First-principles data

1. luzonite-type In0.25Ga0.75P (P-43m, cubic): r²SCAN+rVV10 energy of formation -0.5 eV per atom
2. AlPtY4 (F-43m, cubic): DFT (r2SCAN) energy of formation -0.7 eV per atom
3. NbZrN2 (P4/mmm, tetragonal): r²SCAN, from the optical spectrum plasma energy of the free electrons 9.17 eV
4. La2PbTe4 (C2/m, monoclinic): r²SCAN+rVV10 lattice thermal conductivity in its best direction at 300 K by the Boltzmann equation in r2SCAN 1.22 W/(m K)
5. Al4SrO7 (C2/c, monoclinic): hybrid DFT (HSE06) theoretical band gap 5.5 eV [lab value: Al4SrO7 (C2/c): optical gap = 5.11 eV (powder, doped with 15% Dy3+, combustion synthesis, UV absorption)]
6. ordered Cd0.5Zn0.5S (P-4m2, tetragonal): DFT (r2SCAN) volume 22 Å³ per atom
7. GaZn2AgSe4 (I-42m, tetragonal): DD-r²SCANH with spin-orbit coupling excess of the least direct gap over the band gap by DD-r2SCANH 0.00 eV
8. ordered InSb0.75As0.25 (P-43m, cubic): hybrid DFT (HSE06) (remark: without spin-orbit coupling) theoretical band gap 0.2 eV
9. MoAl6Sr4O16 (I-4m2, tetragonal): DFT (r2SCAN) net moment 0.0 μB per atom
10. Bi4SrS7 (Cm, monoclinic): hybrid DFT (HSE06) theoretical least direct gap 1.81 eV
11. ordered SiSe0.5S0.5 (P21/m, monoclinic), (012) surface: r²SCAN+rVV10 surface energy 0.5 J/m²
12. spinel Cu2GeO4 (I41/amd): r²SCAN+U largest atomic moment 0.71 μB, magnetisation 0.00 T, lead of parallel spins over the best other order -13 meV per magnetic atom [lab value: ordered moment = 0.89 μB (for Cu, 2 K, neutron powder diffraction)]
13. zircon-type VLuO4 (I41/amd, tetragonal), (310) surface: DFT (r2SCAN) surface energy 0.8 J/m²
14. ZrSnF6 (Cmme): hybrid DFT (HSE06) theoretical band gap 5.3 eV
15. TiGeSi (Cmcm, orthorhombic), (131) surface: DFT (r2SCAN) work function 4.5 eV
16. Ga2PdLu (Cmcm, orthorhombic), (041) surface: r²SCAN+rVV10 surface energy 1.7 J/m²
17. Ga6Pt4Y (P-6m2, hexagonal): DFT (r2SCAN) density 11.52 g/cm³, energy above competing phases 14 meV/atom, cohesive energy 4.80 eV/atom, states at Fermi level 0.35 per eV per atom
18. Ga3Pd2Li3 (R3m, rhombohedral): DFT (r2SCAN) density 6.55 g/cm³, energy above competing phases 7 meV/atom, cohesive energy 3.25 eV/atom, states at Fermi level 0.30 per eV per atom
19. half-Heusler SnNiTi, carriers: holes: hybrid DFT (HSE06) hole mass in HSE06, in the lightest direction 1.27 mₑ, hole mass in HSE06, in the heaviest direction 1.27 mₑ, assured density-of-states mass of the holes in HSE06 3.86 mₑ, complexity factor of the holes in HSE06 5.3, assured complexity factor of the holes in HSE06 5.3, least vertical distance from the holes' band to the next, near its edge, in HSE06 0.00 eV
20. PbCo2Zr2 (P4/mbm, tetragonal), (100) surface: DFT (r2SCAN) work function 3.6 eV
21. AlZnPSe (R3m, rhombohedral): HSE06, on the structure from HSEsol electronic permittivity in HSE06 6.61
22. Bi3Au (R-3m, rhombohedral), (10-11) surface: r²SCAN+rVV10 work function 4.1 eV
23. stannite Ag2CdGeSe4 (I-42m): hybrid DFT (HSE06) theoretical band gap 0.9 eV
24. Sn5Te6 (R-3m, rhombohedral): DFT (r2SCAN) density 6.27 g/cm³, energy above competing phases -1 meV/atom, cohesive energy 2.97 eV/atom, states at Fermi level 0.44 per eV per atom